Calculated properties

Within GFN1-xTB (tight binding), Al4P3Sb (Cm) is found to have a volume of 22.0 Å³ per atom.
Within DFT-PBE, orthorhombic TaMnSb (tantalum manganese antimonide) (Pnma, orthorhombic) is found to have a volume of 17.2 Å³ per atom.
Heusler Rh2CuSn (Fm-3m) (+3.6% biaxial strain in the (001) plane) was studied in MACE-MPA-0 (machine-learned potential), where its volume equals 15.5 Å³ per atom. As measured, unstrained Rh2CuSn (Fm-3m) has a volume of 14.51 Å³/atom (diffraction).
Within DFT-PBE, Ti3C2Ge MAX phase is found to have a volume of 12.4 Å³ per atom.
Within AM05, tetragonal ordered PbS0.2Te0.8 (I4/mmm, tetragonal) is found to have a volume of 32.8 Å³ per atom.
MgCaSi2O6 diopside was studied in rigid-ion Morse (force field), where its volume equals 11.3 Å³ per atom. Experimentally, it has a volume of 10.96 Å³/atom (297 K, diffraction).
orthorhombic YNa2Te2F (Cmmm, orthorhombic) was studied in RPBE, where its volume equals 29.9 Å³ per atom.
Within GFN1-xTB (tight binding), VSi5C6 (P-4m2) (at 10 GPa) is found to have a volume of 10.6 Å³ per atom.
tetragonal MoSiC2 (P-4m2, tetragonal) was studied in SevenNet-l3i5 (machine-learned potential) (remark: doubtful: it relaxed to a cell whose proportions differ from the given one's by over 8%), where its volume equals 11.5 Å³ per atom.
trigonal NbSi7C8 (P3m1, trigonal) was studied in DFT-PBEsol, where its volume equals 10.8 Å³ per atom.
Within DFT-PBE, trigonal Sn3Ge4C (P3m1, trigonal) (-1.5% (10-10) biaxial strain) is found to have a volume of 24.3 Å³ per atom.
cubic intermetallic CuZr (Pm-3m, cubic) was studied in DFT-r2SCAN, where its volume equals 17.2 Å³ per atom.
Within DFT-PBE, monoclinic Ti3Fe5P4 (titanium iron phosphide) (Pm, monoclinic) is found to have a volume of 11.8 Å³ per atom.
Within PET-OMat-S+D3(BJ) (machine-learned potential), Cs6OCl4 (R-3c) (-1% biaxial strain in the (0001) plane) is found to have a volume of 38.2 Å³ per atom. Experimentally, unstrained Cs6OCl4 (R-3c) has a volume of 38.18 Å³/atom (diffraction).
Within DFT-PBEsol, rhombohedral intermetallic V2Mn3CoGa2 (R3m, rhombohedral) is found to have a volume of 11.6 Å³ per atom.
Within r2SCAN+rVV10, tetragonal ordered PbZr0.5Ti0.5O3 (P4mm, tetragonal) (+1.2% (001) biaxial strain) is found to have a volume of 13.6 Å³ per atom.